Computed values

Within HSE06, MoZrSnSe6 (P312) is found to have a calculated band gap of 0.3 eV.

Within r2SCAN, face-centered cubic platinum is found to have a volume of 15 Å³/atom. Measurements on Pt (Fm-3m) find a volume of 15.08 Å³/atom (diffraction).

copper thiophosphate (P-43m) was studied in vdW-DF-cx, where its bulk modulus equals 84 GPa.

Within sX-LDA, NdY2O4Cl (P4/mmm) is found to have a calculated band gap of 2.5 eV.

Within HLE17, alpha-tungsten hexachloride (at a pressure of 1.5 GPa) is found to have a calculated smallest direct gap of 1.801 eV.

HfZr3O8 (R-3m) was studied in MACE-MPA-0 (machine-learned potential), where its shear modulus (Hill average) equals 86.88 GPa, its Young's modulus (Hill average) equals 232.0 GPa, its elastic constant C11 equals 347.7 GPa, its elastic constant C12 equals 148.5 GPa, its elastic constant C13 equals 206.6 GPa and its elastic constant C33 equals 292.7 GPa.

Y3Ir (Cmcm) was studied in r2SCAN (remark: doubtful: the average over energy may be far from the value at the Fermi level itself, and can even change the other way), where its density of states within about 0.2 eV of the Fermi level equals 1.035 states/eV per atom.

C6H16O4P2 (P-1) was studied in LDA, where its calculated smallest direct gap equals 3.910 eV.

CdInAsTe (R3m) was studied in SG4, where its elastic constant C44 equals 15.52 GPa, its Poisson's ratio (Hill average) equals 0.329, its longitudinal speed of sound in a polycrystal equals 3.534 km/s, its transverse speed of sound in a polycrystal equals 1.785 km/s and its elastic Debye temperature equals 189.6 K.

Within r2SCAN, Al2AsGaP2 (I4mm) (+0.5% isotropic strain within the (110) plane) is found to have a lattice constant a of 3.634 Å, a lattice constant c of 15.55 Å, a density of 4.214 g/cm³, a mean distance to the nearest neighbour of 2.540 Å, a shortest distance from P to its first shell of neighbours of 2.507 Å and a longest distance from P to its first shell of neighbours of 2.585 Å.

Ag2GaInSeTe3 (Cm) (Cm atomic arrangement with 50% mixed pairs) was studied in MACE-MPA-0 (machine-learned potential), where its volume equals 32 Å³/atom.

Within SCAN, niobium carbide (P-6m2) (+0.8% uniaxial deformation along [0001]) is found to have a density of states within about 0.2 eV of the Fermi level of 0.804 states/eV per atom and a mean Fermi velocity of 3.695 10⁵ m/s.

Within WC, InNbZn2 (P4/mmm) is found to have a density of states within about 0.2 eV of the Fermi level of 0.241 states/eV per atom and a mean Fermi velocity of 6.718 10⁵ m/s.

GeO3Si (Pm-3m) (fixed GeTiO3 cell) was studied in PBEsol (remark: doubtful: two programs disagree under PBEsol), where its refractive index at 589 nm equals 2.988.

Si8VW3 (Cmmm) was studied in PBEsol, where its energy of formation equals -0.5 eV/atom.

AlFe2Ir2SnTi2 (P-4m2) (uniaxial ε_[110] = -3%, ε⊥ = 0) was studied in HISS, where its calculated band gap equals 0.0 eV.

Ga5InSe3Te3 (Cm) (+0.5% isotropic strain within the (001) plane) was studied in rev-vdW-DF2, where its mean electron mass equals 0.14 m_e.

Within PBEsol, In4V (Im-3m) is found to have a bulk modulus of 67 GPa.

PbPt2Sn (Fdd2) was studied in MACE-MPA-0 (machine-learned potential) (remark: without LO-TO splitting), where its top optical phonon equals 171 cm-1.

Within r2SCAN+SOC, TaTi2 (Fd-3m) is found to have a net moment of 0.7 μB/atom.

Within PBEsol, GeSi3Sn2 (P3m1) is found to have an energy of formation of 0.1 eV/atom.

Ba4Bi2CaN2Sr (Cmmm) was studied in HSE06, where its calculated smallest direct gap equals 0.240 eV.

Within r2SCAN+D3(BJ), carbon disulfide (P42/mnm) (at a pressure of 0.5 GPa) (remark: without LO-TO splitting) is found to have a top optical phonon of 1542 cm-1. In the lab, CS2 (Cmce) at ambient pressure shows a highest zone-centre phonon of 1530 cm⁻¹ (ATR infrared).

Within rev-vdW-DF2, WMo3S7Te (P3m1) (remark: doubtful) is found to have a mean electron mass of 0.46 m_e.